1. Ag2CdGeS4 (I-42m): r2SCAN+rVV10 theoretical smallest direct gap 0.940 eV; vs experiment: Ag2CdGeS4 (Pna21): band gap = 2.32 eV (UV/vis/NIR diffuse reflectance)
2. (100)-oriented In2AlAsSb2 surface (I-4m2), 6.6-Å-thick slab: r2SCAN+rVV10 theoretical smallest direct gap 0.903 eV
3. (100)-oriented Ca2CdSbBi surface (Cmc21), 7.0-Å-thick slab: r2SCAN theoretical smallest direct gap 0.606 eV
4. (100)-oriented Cs2CuAuCl2Br4 surface (I4/mmm), 3.7-Å-thick slab: HSE06 theoretical smallest direct gap 1.543 eV
5. (100)-oriented BaAgInP2 surface (C2/m), 12.9-Å-thick slab: MS-B86bl theoretical smallest direct gap 0.622 eV
6. trigonal Na3InCl6 (P-31c), (0001) surface, 6.2 Å film: GW (G0W0 from PBE) theoretical smallest direct gap 7.609 eV
7. (100)-oriented Sr4PbS5 surface (I4/mmm), 8.4-Å-thick slab: GAM theoretical smallest direct gap 1.788 eV
8. (110)-oriented InGa2As3 surface (C2221), 5.5-Å-thick slab: HISS theoretical smallest direct gap 1.870 eV
9. Hf2Ti2SnS10 (C2/m), two-dimensional (2D) nanosheet, number of layers: 1: SOGGA theoretical smallest direct gap 0.777 eV
10. CaBiS2Cl (C2/m): HSE06 theoretical smallest direct gap 3.032 eV
11. (010)-oriented Pb5S2SeTe2 surface (C2/m), 4.4-Å-thick slab: HISS theoretical smallest direct gap 2.119 eV
12. β-OsP4 (P-1), (001) surface, 18.7 Å film: PBEsol theoretical smallest direct gap 0.485 eV; vs experiment: bulk OsP4 (h, triclinic, P-1): band gap = 0.6 eV (powder, 450 to 500 K, thermal gap, twice the resistivity activation energy, resistivity vs temperature)